DFT results

HSE predicts that the lead hafnium titanium oxide Pb3Hf2TiO9 (P3m1, trigonal) has a computed bandgap energy of 4.0 eV.
Experimentally, Cd0.25Zn0.75S (alloy, P63mc) has a band gap of 3.2 eV (film, optical absorption). HSE predicts that the zinc cadmium sulfide Zn3CdS4 (P-43m, cubic) has a computed bandgap energy of 3.0 eV.
HSE gives Na3TaSeS3 (Cm, monoclinic) a computed bandgap energy of 3.5 eV.
DD-r²SCANH gives the yttrium gallium fluoride YGaF6 (Fm-3m, cubic) (biaxially strained by +2% in the (001) plane, cell otherwise fixed) a computed bandgap energy of 12.8 eV.
DD-PBE0 gives Na2CaGeCl6 (R3, rhombohedral) (biaxially strained by -0.75% in the (0001) plane) a computed bandgap energy of 6.3 eV.
HSE gives the Rh-Cd-Zn compound Rh2CdZn3 (Cmmm, orthorhombic) a computed bandgap energy of 0.0 eV.
evGW0@PBEsol predicts that Rb2TeBr4 (I4/mmm, tetragonal) has a computed bandgap energy of 4.2 eV.
DFT-LDA gives the lithium indium gallium oxide Li2InGaO4 (I-4, tetragonal) a computed bandgap energy of 2.3 eV.
HSE gives LaScIn2O6 (R-3) (-0.8% uniaxial strain along [11-20]) a computed bandgap energy of 4.4 eV.
HSE gives Hg2Pb2AsP2Sb (C2, monoclinic) a computed bandgap energy of 0.0 eV.
HSE12+SOC gives the Ba-Ir-Ni-Au compound BaIrNiAu (R3m, rhombohedral) (in the unit cell of BaIrNiCu) a computed bandgap energy of 0.0 eV.
Measurements on RbLaS2 (R-3m) find an optical gap of 3.84 eV (at room temperature, from photoluminescence excitation spectra, on an Eu-doped single crystal). r²SCAN gives RbLaS2 (P-3m1) a computed bandgap energy of 3.1 eV.
optB86b-vdW predicts that RbCsAg3AuSb2 (Cm) has a computed bandgap energy of 0.6 eV.
PBEsol+D3 gives Hg6S3Se2Te (P31m, trigonal) (in the unit cell of Cd6S3Se2Te) a computed bandgap energy of 0.0 eV.
HSE gives MnCd3Se4 (P-42m) (on the lattice of MnHg3Se4) a computed bandgap energy of 1.8 eV.
HSE predicts that MgLaCuP2 (P3m1) (on the lattice of MgYCuP2) has a computed bandgap energy of 0.9 eV.
DFT-LDA gives LuBO3 (Pmmn, orthorhombic) a computed bandgap energy of 3.7 eV.
GGA-PBEsol predicts that ZrO (P-62m) (on the lattice of TiO) has a computed bandgap energy of 0.0 eV.
DD-RSH-CAM gives Cs2SeF2Cl4 (I4/mmm) a computed bandgap energy of 4.9 eV.
GW (G0W0 from r²SCAN) gives Rb3NbSeTe3 (R3m, rhombohedral) (biaxially strained by -2.4% in the (0001) plane) a computed bandgap energy of 2.6 eV.
MGGAC gives In3AlP2As2 (P3m1, trigonal) (-4.5% uniaxial deformation along [1-100], cell otherwise fixed) a computed bandgap energy of 1.4 eV.
HSE gives the palladium gold oxide PdAuO2 (R-3m, rhombohedral) a computed bandgap energy of 0.0 eV.
HSE predicts that Cu4TeSe5 (I4/m) has a computed bandgap energy of 0.0 eV.
WC gives the tungsten nitride WN2 (P-6m2, hexagonal) (biaxially strained by +2.4% in the (10-10) plane, cell otherwise fixed) a computed bandgap energy of 0.8 eV.
GW (G0W0 from HSE06) gives Sc2TeS2 (Cc) a computed bandgap energy of 1.5 eV.
PBEsol+DMFT gives NbSi (P213) a computed bandgap energy of 0.0 eV.
optB88-vdW gives the indium aluminum arsenide InAl3As4 (P-43m, cubic) a computed bandgap energy of 1.5 eV.
RS-DDH gives MgCd5Se6 (C222) a computed bandgap energy of 2.0 eV.
M06-2X gives RbAu3Te2 (P-3m1) a computed bandgap energy of 4.5 eV.
HSE predicts that TlCdInI3Br3 (P1) has a computed bandgap energy of 2.9 eV.
B3LYP+SOC gives Ge5Si3 (Cm, monoclinic) (biaxially strained by +2% in the (010) plane, cell otherwise fixed) a computed bandgap energy of 1.1 eV.
When Cd0.5Zn0.5S0.5Se0.5 (wurtzite, P63mc) is measured, the band gap is 2.43 eV (film, 300 K, optical transmission). evGW0@r²SCAN gives ZnCdSSe (Pmc21, orthorhombic) a computed bandgap energy of 2.5 eV.